Calculated properties

Sc₂C₃N₆ (space group R3̄c, rhombohedral), at 10 gigapascals by HSE06 → lattice constant a 5.620 Å, lattice constant c 28.85 Å, density 2.652 g/cm³, mean distance to the nearest neighbour 1.378 Å, shortest distance from N to its first shell of neighbours 1.211 Å, longest distance from N to its first shell of neighbours 1.211 Å
TiGaF₆ (space group R3̄, rhombohedral) by PBEsol (remark: doubtful) → lattice constant a 5.115 Å, lattice constant c 13.45 Å, mean distance to the nearest neighbour 1.909 Å
La₂Y₃PdPt (space group P1̄, triclinic), under biaxial strain of +1.5% in the (001) plane by r²SCAN → lattice constant a 6.750 Å, lattice constant b 7.653 Å, lattice constant c 8.650 Å, density 6.939 g/cm³, mean distance to the nearest neighbour 2.940 Å, shortest distance from Y to its first shell of neighbours 2.861 Å
ZrAu₄ (space group I4/m, tetragonal), under biaxial strain of -1% in the (001) plane by r²SCAN → lattice constant a 6.562 Å, lattice constant c 4.170 Å, density 16.26 g/cm³, mean distance to the nearest neighbour 2.902 Å, shortest distance from Au to its first shell of neighbours 2.897 Å, longest distance from Au to its first shell of neighbours 3.001 Å
HfZrMo₄O₁₆ (space group C2/m, monoclinic) by PBEsol → lattice constant a 14.71 Å, lattice constant b 5.966 Å, lattice constant c 9.772 Å, density 4.211 g/cm³, mean distance to the nearest neighbour 1.793 Å, β of the conventional cell 123.2 °
In₃GaP₃Sb (space group Cm, monoclinic), -3% uniaxial strain parallel to [010] by r²SCAN → lattice constant a 13.98 Å, lattice constant b 4.074 Å, lattice constant c 7.393 Å, density 5.025 g/cm³, mean distance to the nearest neighbour 2.502 Å, shortest distance from P to its first shell of neighbours 2.387 Å
Ti₅Pd₂NiSi₈ (space group Pm, monoclinic), under biaxial strain of +2% in the (001) plane by r²SCAN → lattice constant a 6.471 Å, lattice constant b 3.768 Å, lattice constant c 9.650 Å, density 5.199 g/cm³, mean distance to the nearest neighbour 2.466 Å, shortest distance from Ni to its first shell of neighbours 2.417 Å
titanium monosulfide (space group P6̄m2, hexagonal), under biaxial strain of +0.8% in the (112̄0) plane by r²SCAN → lattice constant a 3.282 Å, lattice constant c 3.242 Å, density 4.418 g/cm³, mean distance to the nearest neighbour 2.486 Å, shortest distance from Ti to its first shell of neighbours 2.486 Å, longest distance from Ti to its first shell of neighbours 2.494 Å; vs measured: unstrained TiS (P-6m2): a = 3.287, c = 3.21 Å (powder); unstrained TiS (P63/mmc): density 4.46 g/cm³
BaSrSn₄ (space group P2/m, monoclinic) by r²SCAN → lattice constant a 5.550 Å, lattice constant b 4.647 Å, lattice constant c 8.031 Å, density 5.611 g/cm³, mean distance to the nearest neighbour 3.087 Å, β of the conventional cell 90.19 °
Ti₄CdAu (space group Pmmn, orthorhombic) by PBEsol → lattice constant a 2.901 Å, lattice constant b 12.12 Å, lattice constant c 5.801 Å, density 8.156 g/cm³, mean distance to the nearest neighbour 2.823 Å
Mn₃AuN (space group P4̄m2, tetragonal), under biaxial strain of +3% in the (110) plane by r²SCAN → lattice constant a 4.094 Å, lattice constant c 4.084 Å, density 9.128 g/cm³, mean distance to the nearest neighbour 2.200 Å, shortest distance from Au to its first shell of neighbours 2.820 Å, longest distance from Au to its first shell of neighbours 2.967 Å
NaNCO (space group R3m), +2.4% biaxial strain in the (0001) plane by PBEsol → lattice constant a 3.694 Å, lattice constant c 14.94 Å, density 1.834 g/cm³, mean distance to the nearest neighbour 1.518 Å, shortest distance from Na to its first shell of neighbours 2.455 Å, longest distance from Na to its first shell of neighbours 2.520 Å; vs measured: unstrained NaNCO (F5_1 type, R3m): density 1.937 g/cm³; unstrained NaNCO (R3m): a = 3.576, c = 15.1 Å
zircon-type lanthanum vanadate, under biaxial strain of +0.75% in the (001) plane by HSE06 → lattice constant a 7.516 Å, lattice constant c 6.493 Å, density 4.596 g/cm³, mean distance to the nearest neighbour 1.837 Å, shortest distance from La to its first shell of neighbours 2.501 Å, longest distance from La to its first shell of neighbours 2.534 Å; vs measured: unstrained LaVO4 (I41/amd): a = 7.457, c = 6.548 Å (powder)
C₂N₂S₂Se (space group Pnma, orthorhombic), at 1 gigapascals by r2SCAN+D3(BJ) → lattice constant a 9.503 Å, lattice constant b 12.64 Å, lattice constant c 4.199 Å, density 2.569 g/cm³, mean distance to the nearest neighbour 1.461 Å, shortest distance from N to its first shell of neighbours 1.163 Å; vs measured: C2N2S2Se (Pnma): a = 9.87, b = 13.03, c = 4.44 Å (diffraction, on the paper's own axes)
Sn₄S₆SeTe (space group R3m, rhombohedral) by HSE06 → lattice constant a 7.644 Å, lattice constant c 17.97 Å, density 4.787 g/cm³, mean distance to the nearest neighbour 2.610 Å, shortest distance from Sn to its first shell of neighbours 2.573 Å, longest distance from Sn to its first shell of neighbours 2.865 Å
Ti₂CN (space group C2/m, monoclinic) by r²SCAN → lattice constant a 10.05 Å, lattice constant b 3.029 Å, lattice constant c 5.251 Å, density 5.142 g/cm³, mean distance to the nearest neighbour 2.131 Å, β of the conventional cell 100.1 °